First-principles data

1. tetragonal barium hydride iodide (P4/nmm): GGA-PBEsol theoretical density 5.36 g/cm^3; vs experimental value: density 4.8 g/cm³ (PbClF type, 298 K)
2. CsCl-type rubidium hydride: HSE computed bandgap 3.38 eV; vs experimental value: RbH (Fm-3m): band gap 4.91 eV (powder, optical transmission)
3. orthorhombic potassium magnesium cadmium phosphide K2MgCdP2 (Ibam), start: r²SCAN: GW (G₀W₀@r²SCAN) computed bandgap 2.19 eV
4. cubic lithium gold germanide Li2AuGe (F-43m): isotropic Eliashberg theory in PBEsol isotropic Migdal–Eliashberg critical temperature 0.6 K
5. Cr2SeS2 (Immm): r²SCAN+rVV10 maximum local magnetic moment 2.73 μ_B, saturation magnetization 0.00 T, lowest energy among non-FM spin configurations, referenced to FM -22 meV per magnetic atom
6. monoclinic FeKSeS (C2): r²SCAN formation enthalpy -0.98 eV per atom
7. hexagonal ordered Rb0.5K0.5Se (P-62m), gap: HSE06, wavelength: 480, thickness: 500: r²SCAN+rVV10 computed Kane energy at the minimum direct band gap 0.12 eV
8. rhombohedral potassium nitrate (R3m): HSE06, on the structure from r²SCAN, of the electrons alone n_HSE06 1.462, birefringence Δn calculated with HSE06 0.197; vs experimental value: KNO3 (Pnma): refractive index 1.335 (at 589 nm, lower of two listed indices); KNO3 (orthorhombic nitre, Pnma): size of the birefringence 0.17 (at 589 nm)
9. tetragonal silver aluminium selenide (P-4m2): HSE computed min. direct gap 1.85 eV; vs experimental value: AgAlSe2 (chalcopyrite, I-42d): band gap 2.55 eV
10. L12 lanthanum tristannide (Pm-3m): PBEsol, quasi-harmonic to first order direction-averaged linear CTE at room temperature from PBEsol 17.3 ppm/K, average linear thermal expansion coefficient from 300 to 1000 K calculated with PBEsol 17.6 ppm/K, average Grüneisen parameter at room temperature (PBEsol) 2.08; vs experimental value: linear thermal expansion coefficient 18.8 10⁻⁶/K (293 K)
11. tetragonal thorium palladium silicide ThPd2Si2 (I4/mmm): r²SCAN computed bandgap 0.00 eV
12. rhombohedral uranium scandium carbide UScC2 (R-3m): GGA-PBEsol theoretical density 9.19 g/cm^3, density of states at the Fermi level 0.68 per eV per atom
13. hexagonal Ca-Y-Ag-Pb compound Ca2YAg3Pb3 (P-6m2): GGA-PBEsol volume 24.7 Å³ per atom
14. orthorhombic bismuth oxysulfide (Pnnm): r²SCAN high-frequency dielectric constant 9.23, lowest zone-centre optical mode frequency 17 1/cm, wavenumber of the highest vibrational mode at the Brillouin zone center with TO–LO splitting 546 1/cm, average frequency ω_avg of the polar lattice vibrations 45 1/cm
15. cubic Sr-Tl compound SrTl3 (Pm-3m): PBEsol, Reuss's bound at 300 K B_R (300 K, PBEsol) 31 GPa
16. rhombohedral potassium thioantimonite (R3m): r²SCAN electron density-of-states effective mass 2.97 m0, minimum directional electron effective mass 0.89 m0, heaviest principal electron mass 1.95 m0, CB to CB+1 separation ΔE at the CBM k-point 0.67 eV, valence-band DOS effective mass 16.05 m0, smallest principal effective mass of holes 3.82 m0
17. tetragonal HfGeS (P4/nmm): r²SCAN ρ_ph(300 K) along the best-conducting direction (r2SCAN) 14.84 μΩ-cm, ratio of the largest to the smallest principal resistivity calculated with r2SCAN 10.75, phonon-limited resistivity at 77 K from the Ziman formula (r2SCAN) 2.83 μΩ-cm, r2SCAN relative temperature coefficient of the electron-phonon resistivity, d(ln ρ)/dT, at room temperature 0.37 % per K, Drude relaxation time at room temperature (r2SCAN) 24.0 fs, intraband plasma energy at the r2SCAN level 3.10 eV
18. K3BN2 (Pnnm): r²SCAN+rVV10 computed Kane energy at the minimum direct band gap 0.00 eV
19. monoclinic Be4IBrF6 (Cm): HSE computed min. direct gap 5.94 eV
20. Ba2SeCl2 (P-4m2): r²SCAN+rVV10 ε(0) 9.8
21. rhombohedral Sn-Bi compound Sn4Bi3 (R-3m): r²SCAN+rVV10 magnetic moment 0.00 μB per atom
22. orthorhombic Rb-Ag-Sn compound Rb3AgSn4 (Pmmn): r²SCAN+rVV10, averaged at 300 K average effective mass of holes 0.43 m0
23. TbOsPO (P4/nmm): r²SCAN volume 15.8 Å³ per atom
24. K2LaClF4 (P4/mmm): PBEsol, fully quasi-harmonic full-QHA α_V/3 at room temperature (PBEsol) 40.5 ppm/K